formula & space group & case & method & remark & result & experiment \\
\hline
Hf2FeTlF11 & C2/m & - & r2SCAN & - & highest spin moment of any atom 3.740 Bohr magnetons & - \\
TiFe2O4 & I4_1/amd & - & PBE+U & - & highest spin moment of any atom 3.730 Bohr magnetons & TiFe2O4 (phase not stated): ordered moment = 4.2 μB (for Fe, 4.2 K) \\
Fe9Mn3O16 & Pmm2 & - & r2SCAN & - & highest spin moment of any atom 4.410 Bohr magnetons & - \\
FeTe & - & 2D sheet & r2SCAN & - & highest spin moment of any atom 2.642 Bohr magnetons & - \\
Mn3PtO7 & P2_1/m & - & r2SCAN & - & highest spin moment of any atom 3.520 Bohr magnetons & - \\
FeNaCs2F6 & Fm-3m & - & LDA & - & highest spin moment of any atom 3.890 Bohr magnetons & - \\
Pb4CrBi3O13 & R3m & - & r2SCAN & - & highest spin moment of any atom 2.780 Bohr magnetons & - \\
CuMnSe2O6 & P21/c & - & r2SCAN & - & highest spin moment of any atom 4.490 Bohr magnetons & - \\
LiCrO2 & C2/m & - & r2SCAN & - & highest spin moment of any atom 2.380 Bohr magnetons & LiCrO2 (R-3m): ordered moment = 2.68 μB (for Cr, neutron diffraction) \\
FeNiHf2O6 & R3 & +4.5% biaxial strain in the (0001) plane, other dimensions held & PBEsol & - & highest spin moment of any atom 3.709 Bohr magnetons; mean in-plane stress (negative in compression) 17.51 GPa & - \\
TiCr6Sn6 & Cmmm & - & PBE & - & highest spin moment of any atom 2.150 Bohr magnetons & - \\
MnCl2 & Fm-3m & - & LDA+U & not the ground state & highest spin moment of any atom 4.606 Bohr magnetons & - \\
VOF & R-3 & - & LDA & - & highest spin moment of any atom 1.860 Bohr magnetons & - \\
CaNi2Pb2O7 & Cmc21 & - & PBE+U & - & highest spin moment of any atom 1.750 Bohr magnetons & - \\
YCoF6 & P42/mcm & - & r2SCAN & - & highest spin moment of any atom 3.250 Bohr magnetons & - \\
In4FeMnO8 & F-43m & - & PBEsol & not the ground state & highest spin moment of any atom 4.387 Bohr magnetons & - \\